Computed values

| crystal | symmetry | case | method | remark | result | lab value |
|---|---|---|---|---|---|---|
| MgHfSi2O7 | No. 5 | (010) plane strained biaxially by +2.4% | HSE06@PBE | - | calculated band gap 6.5 eV | - |
| ordered Ga1.5Al0.5O3 | No. 8 | (001) plane strained biaxially by +1.5% | LDA | - | energy relative to the unstrained cell 4.769 meV/atom; mean in-plane stress, positive in tension 5.064 GPa | - |
| InAu2Sb3 | Imm2 | - | PET-MAD-S 1.6 (machine-learned potential) | without LO-TO splitting | top optical phonon 172 cm⁻¹ | - |
| As2Te2Se | R3m | on the lattice of As2Te2S | PBE+D3(BJ) | - | calculated band gap 0.0 eV | unstrained As2Te2Se (amorphous): optical gap 0.83 eV (298 K, glass; edge at 15% transmission, 0.178 cm thick (absorption about 8 cm-1), optical transmission) |
| RbOs2S6 | No. 227 | - | MACE-MPA-0 (machine-learned potential) | - | bulk modulus 62 GPa | - |
| Sr2ZrSnO6 | No. 83 | - | vdW-DF-C09 | - | hole mass (harmonic mean over directions) 1.138 m_e | - |
| LiCdPO4 | Pnma | -2.25% uniaxial strain along [100], other dimensions held | GGA-PBEsol | - | mean electron mass 0.44 electron masses | - |
| CuScNF | No. 156 | - | PET-MAD-S 1.6 (machine-learned potential) | - | energy of formation -1.6 eV per atom | - |
| CdI2-type MgI2 | - | - | GW (G0W0@PBE) | - | calculated smallest direct gap 5.446 eV | - |
| Ba2TiPbO6 | No. 38 | - | r²SCAN | - | calculated smallest direct gap 1.652 eV | - |
| ZrCl3 | No. 193 | (11-20) plane strained biaxially by +2% | r2SCAN+rVV10 | doubtful | density of states within about 0.2 eV of the Fermi level 0.287 states/eV per atom | - |
| GaAl2N2As | P21 | - | LAK | - | mean electron mass 0.23 electron masses | - |
| γ-Ni | - | - | GGA-PBE | - | density of states within about 0.2 eV of the Fermi level 1.698 states/eV per atom; mean Fermi velocity 2.841 10⁵ m/s; spin polarisation near the Fermi level -79.86 %; largest spin moment on one atom 0.709 μB; shear modulus (Hill average) 93.20 GPa; Young's modulus (Hill average) 240.7 GPa | ordered moment 0.62 μB (for Ni, neutron scattering), shear modulus 76 GPa (typical value), Young's modulus 210 GPa (298 K) |
| ordered Cs0.5Rb0.5SrI3 | No. 123 | - | GGA-PBE | doubtful: it includes the strain energy of another functional's geometry | energy of formation -1.7 eV per atom | - |
| Zn2MnFe3O8 | No. 12 | - | PBE+U | - | lattice constant a 10.38 Å; lattice constant b 6.071 Å; lattice constant c 6.104 Å; β of the conventional cell 125.9 ° | - |
| YScGaN3 | No. 107 | - | GGA-PBEsol | - | energy of formation -1.3 eV per atom | - |
| Sr3ZrTi2O9 | No. 123 | - | rigid-ion Morse (force field) | - | shear modulus (Hill average) 101.4 GPa; Young's modulus (Hill average) 254.4 GPa; elastic constant C11 313.6 GPa; elastic constant C12 96.35 GPa; elastic constant C13 105.4 GPa; elastic constant C33 312.4 GPa | - |
| ordered GeS0.25Se0.75 | No. 26 | -2% strain applied along the [100] axis | rev-vdW-DF2 | - | mean electron mass 0.24 electron masses | - |
| 2H-InAs | - | (0001) plane strained biaxially by +2%, remaining dimensions unchanged | GGA-PBE | - | energy relative to the unstrained cell 8.248 meV/atom; mean in-plane stress, positive in tension 2.149 GPa | - |
| Pb5Se3Te2 | C2/m | +0.5% biaxial strain in the (001) plane | GGA-PBEsol | - | calculated band gap 0.4 eV | - |
| Zn3InGaO6 | No. 160 | +3.6% strain applied along the [1-100] axis | r²SCAN | - | calculated smallest direct gap 1.464 eV | - |
| Ni2SbO5 | I41/amd | - | PBE+U | - | net moment 0.4 μB per atom | - |
| MnHg2Ga2 | Fmmm | -1.2% biaxial strain in the (001) plane | GGA-PBE | not the ground state | net moment 0.2 μB per atom | - |
| Ti2CuAl | No. 65 | under 6 GPa | EAM (force field) | - | volume 15 Å³ per atom | - |